defect chalcopyrite ZnGa2Se4 (space group I-4) by vdW-DF-cx -> lattice constant a 5.517 Å, lattice constant c 10.891 Å [measured: a = 5.496, c = 10.99 Å (defect chalcopyrite, 298 K, structure assignment uncertain)]
LuNi (space group Pnma) by rev-vdW-DF2 -> lattice constant a 6.832 Å, lattice constant b 4.057 Å, lattice constant c 5.291 Å
Rh2Si (space group Pnma) by LAK -> lattice constant a 5.708 Å, lattice constant b 3.938 Å, lattice constant c 7.312 Å [measured: a = 5.41, b = 3.93, c = 7.38 Å (X-ray diffraction, on the paper's own axes)]
Pb3(B3O7)(NO3) (space group Pnma) by vdW-DF-cx -> lattice constant a 10.346 Å, lattice constant b 8.038 Å, lattice constant c 11.038 Å [measured: a = 10.348, b = 7.891, c = 11.212 Å (293 K, diffraction, on the paper's own axes)]
Heusler Pd2ZrIn by RPBE -> lattice constant a 6.682 Å [measured: a = 6.553 Å (polycrystal, powder X-ray diffraction)]
tetragonal spinel LiZnNbO4 (space group P4322) by r²SCAN+rVV10 -> lattice constant a 6.056 Å, lattice constant c 8.318 Å [measured: a = 6.082, c = 8.403 Å (spinel)]
orthorhombic PtSi by OFR2 -> lattice constant a 5.614 Å, lattice constant b 3.603 Å, lattice constant c 5.928 Å [measured: a = 5.93 Å (oP8, on the paper's own axes)]
rock-salt NaBr (space group Fm-3m) by PBE -> lattice constant a 6.033 Å [measured: a = 5.96 Å (cubic, single crystal)]
delta-TiN by revPBE+D3 -> lattice constant a 4.185 Å [measured: a = 4.24 Å]
vacancy-ordered double perovskite Cs2SnBr6 (space group Fm-3m) by AM05 -> lattice constant a 11.168 Å [measured: a = 10.79 Å (J1_1 (K2PtCl6 type), diffraction)]
cubic RuSe2 by PBE0 -> lattice constant a 5.935 Å [measured: a = 5.93 Å (C2 (pyrite type), diffraction)]
chalcopyrite ZnGeAs2 (space group I-42d) by OFR2 -> lattice constant a 5.639 Å, lattice constant c 11.145 Å [measured: a = 5.672, c = 11.153 Å (chalcopyrite, 298 K)]